Computed values

Q: What does PET-OMat-S (machine-learned potential) give for ZnTaNbSb3 (I212121)?
A: The G_Hill is 77.93 GPa, the Hill-averaged Young's modulus is 190.7 GPa, the Voigt-Reuss-Hill Poisson ratio ν_VRH is 0.224, the polycrystalline P-wave velocity is 4.796 km s⁻¹, the transverse elastic wave velocity in the polycrystal is 2.862 km s⁻¹ and the Debye temperature ΘD from the average sound velocity is 344.6 K.

Task: estimate the hybrid DFT (HSE06) result for rhombohedral MgCdMn₂Te₄ (R3m) (remark: not the ground state).
Answer: G_Hill 13.58 GPa, Hill-averaged Young's modulus 36.54 GPa, C11 61.71 GPa, C12 30.84 GPa, C13 26.57 GPa and C33 62.58 GPa

Task: estimate the PET-MAD-S 1.6 (machine-learned potential) result for orthorhombic Pb₂CdSnTe₄ (Cmmm).
Answer: G_Hill 19.78 GPa, Hill-averaged Young's modulus 50.95 GPa, Voigt-Reuss-Hill Poisson ratio ν_VRH 0.288, polycrystalline P-wave velocity 3.015 km s⁻¹, transverse elastic wave velocity in the polycrystal 1.644 km s⁻¹ and Debye temperature ΘD from the average sound velocity 170.6 K

Q: What does PET-OMat-S (machine-learned potential) give for tetragonal VNi₂Ge (I4/mmm)?
A: The G_Hill is 46.42 GPa, the Hill-averaged Young's modulus is 128.6 GPa, the C11 is 237.8 GPa, the C12 is 171.2 GPa, the C13 is 159.5 GPa and the C33 is 226.5 GPa.

Task: estimate the PET-MAD-S 1.6+D3(BJ) (machine-learned potential) result for rhombohedral CaAgTeCl (R3̄m).
Answer: G_Hill 15.19 GPa, Hill-averaged Young's modulus 41.15 GPa, C11 69.90 GPa, C12 40.20 GPa, C13 37.26 GPa and C33 57.75 GPa

Q: What does PET-OMat-S (machine-learned potential) give for orthorhombic NbWMoCo₅ (Amm2)?
A: The G_Hill is 75.26 GPa, the Hill-averaged Young's modulus is 203.4 GPa, the Voigt-Reuss-Hill Poisson ratio ν_VRH is 0.351, the polycrystalline P-wave velocity is 5.471 km s⁻¹, the transverse elastic wave velocity in the polycrystal is 2.619 km s⁻¹ and the Debye temperature ΘD from the average sound velocity is 376.6 K.

Task: estimate the PET-MAD-S 1.6 (machine-learned potential) result for orthorhombic Hg₂ZnSSe₂ (Cmc2₁).
Answer: G_Hill 18.10 GPa, Hill-averaged Young's modulus 48.87 GPa, Voigt-Reuss-Hill Poisson ratio ν_VRH 0.350, polycrystalline P-wave velocity 3.345 km s⁻¹, transverse elastic wave velocity in the polycrystal 1.607 km s⁻¹ and Debye temperature ΘD from the average sound velocity 181.7 K

Q: What does PET-OMAD-S+D3(BJ) (machine-learned potential) give for tetragonal H₄NI (P4/nmm)?
A: The G_Hill is 8.83 GPa, the Hill-averaged Young's modulus is 20.80 GPa, the C11 is 24.65 GPa, the C12 is 2.91 GPa, the C13 is 6.45 GPa and the C33 is 16.50 GPa.

Q: What does rVV10 give for monoclinic Zr₄Se₂TeS₅ (Cm)?
A: The G_Hill is 21.14 GPa, the Hill-averaged Young's modulus is 52.48 GPa and the Voigt-Reuss-Hill Poisson ratio ν_VRH is 0.241.

Q: What does GFN1-xTB (tight binding) give for Cu (Fm-3m)?
A: The G_Hill is 18.21 GPa, the Hill-averaged Young's modulus is 50.41 GPa, the C11 is 87.97 GPa, the C12 is 64.58 GPa, the C44 is 24.51 GPa and the Voigt-Reuss-Hill Poisson ratio ν_VRH is 0.384.
When it is measured, the shear modulus is 48 GPa (polycrystal, 293 K), the Young's modulus is 124 GPa (bulk), the C11 is 170 GPa (fcc, single crystal, listed beside 0 K calculations), the C12 is 121.4 GPa (single crystal, 300 K), the C44 is 75.7 GPa (fcc) and the Poisson's ratio is 0.36 (>99.95% purity).

Q: What does PET-OMat-S (machine-learned potential) give for InAl7As7Sb (Cm)?
A: The G_Hill is 35.84 GPa, the Hill-averaged Young's modulus is 90.14 GPa, the Voigt-Reuss-Hill Poisson ratio ν_VRH is 0.258, the empirically estimated Vickers hardness is 5.412 GPa, the polycrystalline P-wave velocity is 5.271 km s⁻¹ and the transverse elastic wave velocity in the polycrystal is 3.013 km s⁻¹.

Task: estimate the SevenNet-l3i5 (machine-learned potential) result for monoclinic AuSbO₂ (C2/m).
Answer: G_Hill 15.87 GPa, Hill-averaged Young's modulus 41.44 GPa, max. Γ phonon freq. (computed cell) 606.9 cm-1, Voigt-Reuss-Hill Poisson ratio ν_VRH 0.305, polycrystalline P-wave velocity 2.636 km s⁻¹ and transverse elastic wave velocity in the polycrystal 1.396 km s⁻¹

Task: estimate the optB88-vdW result for As2SeTe2 (R-3m).
Answer: G_Hill 21.54 GPa, Hill-averaged Young's modulus 53.62 GPa, C11 94.73 GPa, C12 21.06 GPa and C13 20.47 GPa

Q: What does PET-OMat-S (machine-learned potential) give for orthorhombic K₂FeSe₂ (Ibam)?
A: The G_Hill is 9.64 GPa, the Hill-averaged Young's modulus is 24.98 GPa, the Voigt-Reuss-Hill Poisson ratio ν_VRH is 0.296, the polycrystalline P-wave velocity is 3.201 km s⁻¹, the transverse elastic wave velocity in the polycrystal is 1.724 km s⁻¹ and the Debye temperature ΘD from the average sound velocity is 184.6 K.

Q: What does SevenNet-l3i5 (machine-learned potential) give for Rb2Sn2PBi (P3m1)?
A: The G_Hill is 6.99 GPa, the Hill-averaged Young's modulus is 18.36 GPa, the C11 is 24.08 GPa, the C12 is 11.89 GPa, the C13 is 11.20 GPa and the C33 is 31.11 GPa.

Task: estimate the DFT (r2SCAN) result for tetragonal ordered Ge₀.₅Sn₀.₅Te (P4/mmm).
Answer: G_Hill 35.93 GPa, Hill-averaged Young's modulus 86.16 GPa, C11 92.56 GPa, C12 48.28 GPa, C13 1.54 GPa and C33 141.7 GPa